Simulation summary

With DFT (r2SCAN), we obtain for orthorhombic Ga5HfRh6 (Cmmm) an atomic volume of 14.1 Å3/atom.

With DFT (r2SCAN), we obtain for tetragonal Gd2NaOs5Si5 (P4/nmm) an atomic volume of 17.5 Å3/atom.

Calculations on monoclinic Ba5BeO66Ta24 (C2) with DFT (r2SCAN) yield an atomic volume of 13.3 Å3/atom.

Calculations on triclinic AlCoGeO5 (P-1) with DFT (r2SCAN) yield an atomic volume of 9.0 Å3/atom.

Calculations on C14 zirconium dialuminide (P63/mmc) with DFT (r2SCAN) yield an atomic volume of 17.6 Å3/atom.

Calculations on La2ZnO4 (P42/ncm) with r²SCAN+U yield an atomic volume of 14.1 Å3/atom.

With DFT (r2SCAN), we obtain for rhombohedral GeO14Pt3Sc4 (R-3m) an atomic volume of 10.7 Å3/atom.

With r²SCANh, we obtain for trigonal Al2Bi2O3Sr3 (P3) an atomic volume of 27.2 Å3/atom.

With DFT (r2SCAN), we obtain for orthorhombic Bi3Ca2F20K3Sr2 (Cmm2) an atomic volume of 16.0 Å3/atom.

With DFT (r2SCAN), we obtain for monoclinic CaCl4Cs2 (P21/c) (nonmagnetic calculation) an atomic volume of 38.2 Å3/atom.

With DFT (r2SCAN), we obtain for ZrAl3-type Pd3Tl (I4/mmm) an atomic volume of 16.5 Å3/atom.

With hybrid DFT (HSE06), we obtain for triclinic Al7InMn3SrTe16 (P1) an atomic volume of 34.1 Å3/atom.

Calculations on orthorhombic Cu2O5Sc2 (Pna21) with r²SCAN+U yield an atomic volume of 11.2 Å3/atom. In experiments on it, the volume is 11.26 Å³/atom (diffraction).

Calculations on scheelite-type GeO4Pu with r²SCAN+U yield an atomic volume of 11.9 Å3/atom.

With r²SCAN+rVV10, we obtain for triclinic GdIn7Se20 (P1) an atomic volume of 28.5 Å3/atom.

With r²SCAN+U, we obtain for NiV2O6 (C2/m) an atomic volume of 12.5 Å3/atom. Experimentally, NiV2O6 (P-1) has a volume of 10.88 Å³/atom (diffraction).